First-principles data

hexagonal Pd5GeSb (P6_3cm); DFT (r2SCAN); cell volume per atom 16.1 A^3/atom
rhombohedral Hf5N4 (R-3m); DFT (r2SCAN); cell volume per atom 12.8 A^3/atom
hexagonal AuIn (P6_3/mmc); DFT (r2SCAN); cell volume per atom 22.3 A^3/atom
monoclinic Ba2MgO3 (C2/c); hybrid DFT (HSE06); cell volume per atom 17.6 A^3/atom
ZnTeO4 (Pbcn); DFT (r2SCAN); cell volume per atom 11.4 A^3/atom
trigonal CsCu3O2 (P-3m1); r2SCAN+U; cell volume per atom 20.9 A^3/atom [measured: volume = 21.65 Å³/atom (diffraction)]
Zr2Mn3Ni (P63/mmc); DFT (r2SCAN); cell volume per atom 16.1 A^3/atom
Ti6VO12 (P1); r2SCAN+U; cell volume per atom 10.2 A^3/atom